DFT results

Within LDA, the (100) surface of BaNi2PAs (I4mm) (4.0 Å film) is found to have a work function Φ of 4.55 eV.

the VHfSi4 (010) surface (#38) (8.9 Å thick film) was studied in vdW-DF-C09, where its N(E) within ~0.2 eV of E_F equals 0.508 states/eV per atom.

A C atom occupying a N lattice site (next to 3 Al and 3 Sc) in Al2YSc2N5 (#166) (20% C doping) was studied in LDA (remark: doubtful), where its total spin moment m_s of the cell equals 0.264 Bohr magnetons and its highest spin moment of any atom equals 0.124 Bohr magnetons.

NaGeN (P63mc) was studied in PBE, where its ΔE_f equals -0.13 eV per atom.

Rb2TeCl6 (Fm-3m) was studied in HSE03, where its calculated band gap equals 2.93 eV. Experimentally, it has an optical gap of 2.38 eV (300 K, diffuse reflectance).

The neutral N self-interstitial in willemite-II Si3N4 (#220) (28-atom supercell) was studied in HSE06@PBE, where its calculated widest DOS gap near the Fermi level E_F equals 2.150 eV, its calculated electronic gap between occupied and empty levels equals 1.477 eV, its total spin moment m_s of the cell equals 1 Bohr magnetons and its highest spin moment of any atom equals 0.182 Bohr magnetons. Experiment gives undoped Si3N4 (amorphous) a band gap of 5.0 eV (stoichiometric).

Within r2SCAN, a neutral Rb vacancy in perovskite-type RbNbO3 (Amm2) (30-atom cell, from the pure elements) is found to have a formation enthalpy of 4.93 eV.

Within PBE, GaSr6N5 (#193) is found to have a calculated widest DOS gap near the Fermi level E_F of 0.536 eV and a calculated electronic gap between occupied and empty levels of 0.306 eV.